Simulation summary

| Formula | Symmetry | System | Theory | Remark | Result | lab value |
|---|---|---|---|---|---|---|
| AgBSe2 | - | Ge substituting for B in a sheet, 1 in 8 | mBEEF | - | calculated widest gap near the Fermi level 1.012 eV; calculated gap between filled and empty levels 0.401 eV | - |
| Ta$_2$NbSe$_{12}$I | #114 | - | r²SCAN | - | formation energy -0.6 eV/atom | - |
| CuO$_2$Br | - | (11-20) film, ≈9-Å-thick layer, indices in the ordered crystal's lattice basis | r²SCAN | - | density of states within about 0.2 eV of the Fermi level 0.533 states/eV per atom; spin polarisation near the Fermi level -13.02 %; largest spin moment on one atom 0.669 μB | - |
| BeS | #164 | - | r2SCAN+D3(BJ) | - | volume 16 Å³/atom | - |
| W$_2$Mo$_2$SSe$_7$ | #156 | neutral Mo vacancy (next to 6 Se), 36 atoms per supercell | r2SCAN+D3(BJ) | doubtful: the moment doesn't fit the electron count, so bands are partly filled on this k-mesh | net spin moment of the cell 0.750 μB; largest spin moment on one atom 0.133 μB | - |
| TiTaMo$_4$ | #65 | - | r²SCAN | - | density of states within about 0.2 eV of the Fermi level 0.560 states/eV per atom | - |
| CuI | - | sheet | HISS | - | calculated widest gap near the Fermi level 3.885 eV; calculated gap between filled and empty levels 3.885 eV | - |
| Ga8PAs7 | Cm | Zn substituting for Ga (site 2 of 8), 1 in 16 | PET-OMAD-S (machine-learned potential) | - | substitution energy 0.5 eV | - |
| TiMo | Pmmn | (100) surface, 11.1 Å film | GGA-PBEsol | - | calculated band gap 0.0 eV | - |
| In$_3$GaAl$_2$N$_6$ | #146 | Si-for-Ga substitution, 1/4 substitution | r2SCAN+rVV10 | doubtful: it includes the strain energy of another functional's geometry | substitution energy 0.0 eV | - |
| (100) VNiSi surface | #62 | 11.8-Å-thick slab | GGA-PBEsol | doubtful: the cells may be in different spin or electronic states, so their differences needn't come from the stated change | density of states within about 0.2 eV of the Fermi level 1.013 states/eV per atom | - |
| BaCa$_2$Au$_2$ | #36 | Sr-for-Ba substitution, 1/6 substitution | r²SCAN | - | substitution energy 0.0 eV | - |
| (100) YMnVSi$_2$ surface | #119 | 7.6-Å-thick slab | GGA-PBEsol | doubtful | surface energy 2.2 J/m2 | - |
| MnPtCuAl | #216 | - | GGA-PBEsol | - | volume 13 Å³/atom | - |
| (001) CoPSe surface | #61 | 16.6-Å-thick slab | r²SCAN | - | electron affinity 4.6 eV | - |
| Cs$_2$AuH$_5$ | #107 | - | GGA-PBEsol | - | volume 22 Å³/atom | - |
| K$_2$TcCl$_6$ | - | (111) film, about 11 Å thick, with silver in place of the outermost potassium | LDA | - | work function 6.3 eV | - |
| ScHfIr$_2$ | #123 | Ag-for-Ir substitution, 1/16 substitution | r²SCAN | - | density of states within about 0.4 eV of the Fermi level 0.553 states/eV per atom | - |
| AgCl | #160 | Se-for-Cl substitution (site 2 of 4), 1/16 substitution | DD-RSH-CAM | doubtful | net spin moment of the cell 1 μB | - |
| VIn$_2$Ga$_2$ | #69 | - | GGA-PBEsol | - | density of states within about 0.4 eV of the Fermi level 0.799 states/eV per atom; spin polarisation near the Fermi level -16.46 %; largest spin moment on one atom 0.507 μB; energy of mixing from VGa4 and VIn4 in the Im-3m structure 13.30 meV/atom | - |
| Hf2Zr2TiSe10 | P3m1 | neutral Hf vacancy (site 2 of 2), 45-atom cell | r2SCAN+D3(BJ) | - | mean outward shift of the defect site's first shell of neighbours -0.091 Å; largest shift of a host atom 0.135 Å | - |
| Ba$_2$MgAu$_6$Si | #166 | - | GGA-PBEsol | - | calculated band gap 0.0 eV | - |
| WPd4 | - | (001) film, about 8 Å thick, with Ag for the outermost Pd | LDA | - | work function 4.8 eV | - |
| MgZn$_7$S$_4$Se$_4$ | #1 | Cu-for-Zn substitution (site 2 of 7), 1/14 substitution | r²SCAN | - | calculated widest gap near the Fermi level 1.869 eV; calculated gap between filled and empty levels 0.000 eV | - |
| fluorite-type AuIn$_2$ | - | Ir-for-In substitution, 1/16 substitution | LAK | doubtful | density of states within about 0.4 eV of the Fermi level 0.368 states/eV per atom | - |
| Rb$_2$NiH$_4$ | #139 | - | sX-LDA | - | electron effective mass 0.71 m_e | - |
| Zr4MoIr3 | I4/mmm | Ru substituting for Ir (site 2 of 2), 1 in 12 | r2SCAN+rVV10 | - | density of states within about 0.4 eV of the Fermi level 0.426 states/eV per atom | - |
| CsCuS | #63 | - | GGA-PBEsol | - | bulk modulus 18 GPa | - |
| ZrPd$_3$ | #139 | - | SOGGA | - | volume 16 Å³/atom | ZrPd3 (P63/mmc): volume 15.74 Å³/atom (diffraction) |
| Y$_2$CS | #166 | neutral S vacancy, 28 atoms per supercell, pure elements as reference | r2SCAN+rVV10 | - | formation energy 5.2 eV | - |
| ScTe | #225 | - | PET-OMat-S (machine-learned potential) | - | volume 26 Å³/atom | ScTe (P63/mmc): volume 24.71 Å³/atom (293 K, diffraction) |
| Au$_4$GaSnSb$_2$ | #139 | neutral Sb antisite on the Au site (next to 1 Ga, 4 Sb and 1 Sn), 32 atoms per supercell, pure elements as reference | HSE06 | doubtful: it includes the strain energy of another functional's geometry | formation energy 0.0 eV | - |